Calculated properties

1. GeS2 (space group Pna21): PET-OMAD-S+D3(BJ) (machine-learned potential) mean lattice thermal conductivity at 300 K 2.543 W/(m K), mean lattice thermal conductivity at 300 K with a single isotope of each element 2.579 W/(m K)
2. lithium selenide LiSe2 (space group P2_1/c): r²SCAN volume 24.1 Å³ per atom
3. FeNi5 (space group P-6m2): PET-OMat-S (machine-learned potential) bulk modulus 174 GPa
4. Mo2RuNi intermetallic (space group Pmm2): HSE energy of formation 0.12 eV per atom
5. SbSI (space group C2/m): MACE-MPA-0+D3(BJ) (machine-learned potential) lowest optical phonon at the zone centre (negative if imaginary) 51.47 cm⁻¹
6. ilmenite-type MgGeO3: r2SCAN+D3(BJ) lowest optical phonon at the zone centre (negative if imaginary) 215.6 cm⁻¹, mean lattice thermal conductivity at 300 K 19.19 W/(m K), lattice thermal conductivity across the c axis at 300 K 20.41 W/(m K), lattice thermal conductivity along the c axis at 300 K 16.76 W/(m K), mean lattice thermal conductivity at 300 K with a single isotope of each element 19.77 W/(m K)
7. ScLaPt2Al2 intermetallic (space group P-3m1): HISS theoretical band gap 0.00 eV
8. La2ZnCd intermetallic (space group Pmm2): SOGGA energy of formation -0.27 eV per atom
9. B27-TiB: r²SCAN density 4.599 g/cm³, mean distance to the nearest neighbour 2.080 Å, lattice constant a 6.104 Å, lattice constant b 3.047 Å, lattice constant c 4.556 Å, mean distance from the Ti site to its 7 nearest neighbours 2.383 Å [measured: density 4.57 g/cm³, a = 6.12, b = 3.06, c = 4.56 Å (diffraction, on the paper's own axes)]
10. beryllium zinc selenide Be3ZnSe4 (space group P-43m): AM05 volume 18.4 Å³ per atom
11. Ta4Nb3 intermetallic (space group P6/mmm), under biaxial strain of -1.2% in the (0001) plane: r²SCAN (remark: doubtful) energy relative to the unstrained cell 4.757 meV/atom
12. molybdenum nitride Mo2N (space group R-3m), 2 GPa: r²SCAN lowest optical phonon at the zone centre (negative if imaginary) 130.1 cm⁻¹
13. VAu3 intermetallic (space group P4/nmm): MACE-MPA-0 (machine-learned potential) (remark: doubtful: it relaxed to a cell whose proportions differ from the given one's by over 8%) energy of formation 0.02 eV per atom
14. AlCa2NO2 (space group Cmc2_1): MS1 (remark: doubtful) hole mass (harmonic mean over directions) 4.006 m_e
15. Y2B2O4SeS (space group Cm): r2SCAN+D3(BJ) highest zone-centre vibration of the computed cell 1508 cm⁻¹, energy of mixing from YBO2Se and YBO2S in the Cmc21 structure 5.621 meV/atom
16. sodium barium arsenide NaBaAs (space group P6_3/mmc): r²SCAN (remark: doubtful: the gap is so narrow that the bands may be inverted) hole mass (harmonic mean over directions) 0.153 m_e
17. Ta2CrRu (space group Fm-3m), on the lattice of Ta2WRu: r²SCAN net moment 0.00 μB per atom
18. AlSiCN (space group P3m1): GGA-PBEsol (remark: without LO-TO splitting) top optical phonon 792 cm⁻¹
19. L12 TiAl3 (space group Pm-3m): TM density of states within about 0.2 eV of the Fermi level 0.579 states/eV per atom, mean Fermi velocity 5.222 10⁵ m/s
20. La3P2Te (space group Immm): PET-OMat-S (machine-learned potential) volume 29.7 Å³ per atom
21. VTiS2Se2 (space group P-3m1): HSE06+D3(BJ) net moment 0.17 μB per atom
22. SrCu2Sn2 intermetallic (space group C2/m), -1% strain applied along the [001] axis: GGA-PBEsol density of states within about 0.2 eV of the Fermi level 0.408 states/eV per atom, energy relative to the unstrained cell 0.602 meV/atom, uniaxial stress, positive in tension -0.854 GPa
23. CaLaCuGa intermetallic (space group F-43m): LDA energy of formation -0.31 eV per atom
24. NiBaPF (space group P4/nmm): WC energy of formation -2.05 eV per atom